crystal  symmetry  case  measured  theory  volume [Å³ per atom]
LaOI  P4/nmm  -  volume 26.12 Å³/atom (diffraction)  PBEsol+D3  24.5
Co3Ge  Pm-3m  -  -  DFT (PBEsol)  10.8
LaMnSi3  I4mm  -  -  WC  17.2
Ru2RhNiAl4  Pmm2  -2% uniaxial strain along [100]  -  DFT (PBEsol)  12.7
δ1-MoN  -  -  MoN (P63mc): volume 10.01 Å³/atom (diffraction)  PET-MAD-S 1.6 (machine-learned potential)  10.1
MoRh2Zn  Pmmm  -  -  r2SCAN+SOC  14.1
BaPdGe3  Fmm2  -  -  DFT (PBEsol)  21.1
Cd3Hg2S2Te3  Imm2  -  -  PET-MAD-S 1.6+D3(BJ) (machine-learned potential)  30.5
KCuGaBO4  I-4  -  -  r2SCAN meta-GGA  10.8
hexagonal GaP  -  -  GaP (F-43m): volume 20.24 Å³/atom (diffraction)  GFN1-xTB (tight binding)  22.5
WMoSiGe3  Cm  +1% uniaxial strain along [100]  -  HSEsol  14.3
Ba2MgInZn2Ga4  C222  -  -  r2SCAN+D3(BJ)  23.2